DFT results

Ti2MnRu in Fm-3m by revTPSS => magnetic moment 0.09 μB/atom
2H-ScCuO2, -3% uniaxial strain along [1-100] by GGA-PBEsol => V/N 12.3 Å3/atom; vs experiment: unstrained ScCuO2 (P63/mmc): volume = 12.78 Å³/atom (11 K, diffraction)
Ag3Ga in Pm-3m, -1.6% biaxial strain in the (111) plane by r2SCAN meta-GGA (remark: without LO-TO splitting) => highest Γ-point phonon frequency 176 cm⁻¹
KC2N2Br in C2/m by WC (remark: doubtful) => CBM effective mass 1.25 m_0
TaSi5C6 in P3m1 by r2SCAN meta-GGA => mean density of states in a window of roughly ±0.4 eV centred on EF 0.173 states/eV per atom
ordered LaZnAl0.5Ga0.5 in Cm by HSE06 hybrid DFT => mean density of states in a window of roughly ±0.4 eV centred on EF 0.425 states/eV per atom, arithmetic mean of the Voigt and Reuss shear moduli 43.97 GPa, Young's modulus E in the Hill approximation 104.9 GPa, highest Γ-point phonon frequency of the simulation cell 265.6 cm⁻¹, Poisson's ratio (Voigt–Reuss–Hill average) 0.193, polycrystalline longitudinal sound velocity 4.362 km/s
Zn2ZrO4 in Pbam by GGA-PBEsol => CBM effective mass 0.34 m_0
ordered AlP0.5Sb0.5 in Pmc2_1, +2.4% uniaxial strain along [001] by r2SCAN meta-GGA => ΔE vs. the undeformed cell 5.940 meV atom⁻¹, σ (uniaxial, tension positive) 3.208 GPa
In2SnBi2 in C2/m, -0.5% biaxial strain in the (100) plane by GGA-PBEsol => calculated band gap Eg 0.00 eV
AuPt in Pmmn by DFT-LDA => mean density of states in a window of roughly ±0.2 eV centred on EF 0.981 states/eV per atom, Fermi velocity averaged over the Fermi surface 3.557 10⁵ m/s
PtCuAl in Imm2 by r2SCAN meta-GGA => mean density of states in a window of roughly ±0.2 eV centred on EF 0.272 states/eV per atom, Fermi velocity averaged over the Fermi surface 9.768 10⁵ m/s, polarization-averaged intraband plasma energy 7.309 eV, product of resistivity and electron mean free path, averaged over directions 9.406 10⁻¹⁶ Ω m²
NiGa2S4 in C2/m by rVV10 => largest on-site spin moment 1.203 μ_B